DFT results

Experiment gives NiPS3 (C2/m) a = 5.812 Å (on the paper's own axes). At the PBE+U level, monoclinic NiPS3 (space group C2/m) shows a unit-cell edge length a of 5.913 Å, a b-axis length of 10.240 Å, a unit-cell parameter c of 7.761 Å and a ∠(a, c) of 105.74 deg.
Experiment gives Na2S (Fm-3m) a = 6.526 Å (antifluorite). According to DFT (PBEsol), cubic Na2S has a unit-cell edge length a of 6.504 Å.